Calculated properties

compound, symmetry, case, theory, remark, result, experiment
Ta₂RuPtSn₂, No. 122, "substitutional gallium impurity at the tin site, at the allowed chemical potentials that minimize its formation energy", r2SCAN with HSE06 band edges, -, formation energy with Fermi level in mid gap 0.67 eV, -
β-Si₃N₄, -, phosphorus–oxygen defect pair (P_Si–O_N), r²SCAN, some electrons of O_N–P_Si(-4) may be the host's own; O_N–P_Si(-4) may not be converged, transition level above valence band (-2/-4) 4.76 eV, -
SrZnPF, No. 129, "(Sr_Zn + Zn_Sr) defect complex, charge: 0", r²SCAN, -, energy to exchange two nearby atoms 6.43 eV, -
stannite Ag₂CdGeSe₄, -, "substitutional cobalt impurity at the germanium site, at the allowed chemical potentials that minimize its formation energy", r2SCAN+rVV10 with HSE06 band edges, -, formation energy with Fermi level in mid gap 1.33 eV, -
ordered In₀.₂₅Al₀.₇₅As, No. 215, vacant arsenic site, r2SCAN with HSE06 band edges, -, zero phonon line (hole capture at charge 0) 1.19 eV; relaxation energy (hole capture at charge 0) 0.38 eV; mean phonon energy (hole capture at charge 0) 21 meV; lower bound on the Huang Rhys factor (hole capture at charge 0) 17.7; classical barrier to nonradiative capture (hole capture at charge 0) 0.43 eV; emission peak if radiative (hole capture at charge 0) 0.81 eV, -
ordered Hf₀.₅Zr₀.₅O₂, No. 7, "yttrium–fluorine defect pair (Y_Hf–F_O), modeled as an ordered alloy", HSE, the host may rearrange around Y_Hf(+1), binding energy (positive if they attract) (Fermi level at the host's own trapped hole's level) 0.08 eV, -
GeV2O6, P-1, -, r²SCAN, -, theoretical whole band gap of the insulating spin 2.47 eV, -
EuCd₂P₂, No. 164, -, r²SCAN, -, net magnetic moment 1.40 μB/atom, "saturation moment per atom = 1.38 μB (trigonal CaAl2Si2-type, 1.8 K, magnetometry)"